Calculated properties

Task: estimate the LDA result for MnFe$_{3}$Pt$_{2}$Pd$_{2}$ [Pmmm].
Answer: DOS near E$_{F}$ (about ±0.2 eV) 1.367 states/eV per atom, spin polarisation near the Fermi level -17.34 % and max. atomic spin moment m$_{s}$ 2.785 Bohr magnetons

Q: What does GGA-PBE give for a nanosheet of scandium(III) telluride (+2% uniaxial strain along a shortest lattice vector, other dimensions held) (remark: doubtful)?
A: The effective mass of electrons is 0.53 m_e.

Task: estimate the LDA+U result for manganese phosphorus trisulfide [C2/m] (+1.5% uniaxial strain along [010]).
Answer: net magnetization 0.0 μB/atom

Q: What does LDA give for CuInSn$_{2}$O$_{6}$ [Pmm2] (+2.4% uniaxial strain along [001])?
A: The DOS near E$_{F}$ (about ±0.2 eV) is 0.277 states/eV per atom, the spin polarisation near the Fermi level is -64.32 %, the max. atomic spin moment m$_{s}$ is 0.188 Bohr magnetons, the E$_{strain}$ is 2.252 meV/atom and the uniaxial stress (+ tensile, − compressive) is 2.211 GPa.

Q: What does B3LYP give for SnGeSTe [R3m]?
A: The calculated E$_{g}$ is 0.9 eV.

Q: What does GGA-PBE give for a nanosheet of ordered Hf$_{0.5}$Zr$_{0.5}$Se$_{2}$ (+0.8% biaxial strain in its plane)?
A: The E$_{strain}$ is 1.130 meV/atom and the average in-plane stress (tensile positive) is 0.620 N/m.

Q: What does rev-vdW-DF2 give for K2PdCl4 [P4/mmm] (-0.75% biaxial strain in the (001) plane)?
A: The E$_{strain}$ is 0.187 meV/atom and the mean in-plane stress (negative in compression) is -0.287 GPa.

Q: What does PET-OMAD-S (machine-learned potential) give for R8 silicon (-1% uniaxial strain along [0001]) (remark: without LO-TO splitting)?
A: The maximum zone-center phonon frequency (no LO-TO splitting) is 480 cm-1.
As measured, unstrained Si (diamond cubic, Fd-3m) has a highest zone-centre phonon of 520 cm⁻¹ (single crystal, micro-Raman).

Q: What does GGA-PBE give for La$_{2}$NiO$_{4}$ [Fmmm] (+1.5% shear strain between [110] and [001])?
A: The mean distance to the closest neighbouring atom is 2.138 angstrom, the shortest La–X distance (X in the first shell) is 2.333 angstrom and the maximum first-shell bond length around lanthanum is 2.817 angstrom.

Q: What does GGA-PBEsol give for spinel cadmium chromium sulfide (+0.5% biaxial strain in the (001) plane)?
A: The max. atomic spin moment m$_{s}$ is 2.920 Bohr magnetons.
Measurements on unstrained CdCr2S4 (normal cubic spinel, Fd-3m) find an ordered moment of 3 μB (single crystal, for Cr, 2 K, SQUID magnetometry).

Q: What does GGA-PBE give for Cr$_{3}$BC$_{2}$ [P6$_{3}$mc]?
A: The mean atomic volume is 10 A^3/atom.

Task: estimate the MACE-MPA-0 (machine-learned potential) result for marcasite-type ruthenium diarsenide [Pnnm] (at 4 GPa).
Answer: lowest Γ-point phonon frequency excluding acoustic modes (imaginary reported as negative) 117.5 cm-1

Task: estimate the HSE06@PBE result for HfGe$_{2}$Si$_{3}$N$_{8}$ [C2] (-1% biaxial strain in the (001) plane).
Answer: calculated E$_{g}$ 3.3 eV

Task: estimate the PBE+D3(BJ) result for W$_{3}$VS$_{4}$Te$_{4}$ [Pm].
Answer: DOS near E$_{F}$ (about ±0.4 eV) 0.371 states/eV per atom

Q: What does PET-OMAD-S+D3(BJ) (machine-learned potential) give for CaCdF$_{4}$ [P4/mmm]?
A: The lowest Γ-point phonon frequency excluding acoustic modes (imaginary reported as negative) is 119.5 cm-1.

Q: What does SCAN give for 2H-zinc sulfide (+0.75% biaxial strain in the (10-10) plane)?
A: The calculated E$_{g}$ is 2.7 eV.
As measured, unstrained ZnS (2H, P63mc) has a band gap of 3.91 eV (2 K, gap at Gamma).

Q: What does rigid-ion Morse (force field) give for Ti3SiO8 [C2/m]?
A: The mean atomic volume is 10 A^3/atom.

Q: What does GGA-PBEsol give for NiFe [R$\bar{3}$m]?
A: The net magnetization is 1.6 μB/atom.
Experimentally, Fe0.5Ni0.5 (alloy, Fm-3m) has a saturation moment per atom of 1.56 μB (single crystal, 300 K, disordered, volume magnetization).

Task: estimate the MACE-MPA-0 (machine-learned potential) result for TaHf2N3 [Cm].
Answer: mean atomic volume 11 A^3/atom

Task: estimate the SCAN result for ScInGaN$_{3}$ [P3m1] (-2.4% biaxial strain in the (10-10) plane) (remark: doubtful: the cell isn't fully relaxed).
Answer: mean atomic volume 11 A^3/atom

Task: estimate the GGA-PBE result for SiSn [P63/mmc].
Answer: incompressibility 59 GPa

Q: What does GGA-PBEsol give for a sheet of WO2?
A: The E$_{vac}$ − E$_{CBM}$ is 4.9 eV.

Task: estimate the HSE06@PBE result for ordered Mg$_{0.5}$Zn$_{0.5}$O [P3m1] (-4.5% biaxial strain in the (0001) plane, other dimensions held).
Answer: calculated smallest direct gap 3.861 eV
As measured, Mg0.5Zn0.5O (alloy, P63mc) has a band gap of 4.5 eV (film).

Task: estimate the HSE06@PBE result for a nanosheet of BiSbTe$_{3}$ (-0.75% biaxial strain in its plane).
Answer: E$_{vac}$ − E$_{CBM}$ 4.0 eV

Task: estimate the GGA-PBE result for HfMoN$_{2}$ [P$\bar{3}$m1] (-2% biaxial strain in the (10-10) plane).
Answer: calculated E$_{g}$ 0.0 eV

Q: What does optB88-vdW give for HfTi$_{2}$SiO$_{8}$ [P2/m]?
A: The hole effective mass m$_{h}$* harmonically averaged over directions is 1.855 m_e.

Task: estimate the GGA-PBEsol result for NaZnO$_{4}$ [P2/m] (+0.75% uniaxial strain along [010]).
Answer: maximum first-shell bond length around zinc 2.095 angstrom and ⟨ε$_{⊥}$⟩ -0.235 %

Task: estimate the SCAN result for manganese(II) iodide [C2/m] (-1.6% uniaxial strain along [010]).
Answer: max. atomic spin moment m$_{s}$ 4.447 Bohr magnetons
Experimentally, unstrained MnI2 (CdI2 type, P-3m1) has an ordered moment of 4.6 μB (for Mn, helimagnetic phase).

Task: estimate the r²SCAN result for PtIrGeSi [Pmn2$_{1}$] (remark: doubtful: it includes the strain energy of another functional's geometry).
Answer: formation energy per atom -0.6 eV atom⁻¹

Task: estimate the r²SCAN result for FePtPd [P3m1] (on the lattice of FePtNi).
Answer: calculated E$_{g}$ 0.0 eV

Q: What does LDA give for Sc2SeTe2 [R3m]?
A: The lowest Γ-point phonon frequency excluding acoustic modes (imaginary reported as negative) is 60.32 cm-1.

Task: estimate the PET-OMat-S (machine-learned potential) result for ZnMnO$_{3}$ [I4/mcm].
Answer: lowest Γ-point phonon frequency excluding acoustic modes (imaginary reported as negative) -288.6 cm-1